{"compound": "brucite MgH2O2", "space_group": "P-3m1", "system": "P = 3 GPa", "method": "PBE+D3(BJ)", "single-crystal elastic constant C33 [GPa]": 113.7, "single-crystal elastic constant C44 [GPa]": 38.41, "ν_VRH": 0.222, "experiment": "MgH2O2 (brucite, trigonal, P-3m1) at ambient pressure: C33 = 46.3 GPa (single crystal, 300 K, Brillouin scattering), C44 = 21.7 GPa (single crystal, 300 K, Brillouin scattering)"}
{"compound": "SrCu2Ge2", "space_group": "I4/mmm", "method": "DFT (PBEsol)", "single-crystal elastic constant C33 [GPa]": 137.9, "single-crystal elastic constant C44 [GPa]": 44.15, "ν_VRH": 0.267, "longitudinal wave speed cL in a polycrystal [km s⁻¹]": 4.633, "transverse elastic wave velocity in the polycrystal [km s⁻¹]": 2.613, "elastic Debye temperature θD [K]": 330.0}
{"compound": "CaPd2Si2", "space_group": "I4/mmm", "method": "DFT (PBEsol)", "single-crystal elastic constant C33 [GPa]": 191.9, "single-crystal elastic constant C44 [GPa]": 55.30, "ν_VRH": 0.328, "longitudinal wave speed cL in a polycrystal [km s⁻¹]": 5.435, "transverse elastic wave velocity in the polycrystal [km s⁻¹]": 2.751, "elastic Debye temperature θD [K]": 356.5}
{"compound": "ScAlN2", "space_group": "P4/nmm", "method": "DFT (PBEsol)", "single-crystal elastic constant C33 [GPa]": 434.1, "single-crystal elastic constant C44 [GPa]": 199.6, "ν_VRH": 0.192, "longitudinal wave speed cL in a polycrystal [km s⁻¹]": 10.40, "transverse elastic wave velocity in the polycrystal [km s⁻¹]": 6.421, "elastic Debye temperature θD [K]": 982.8}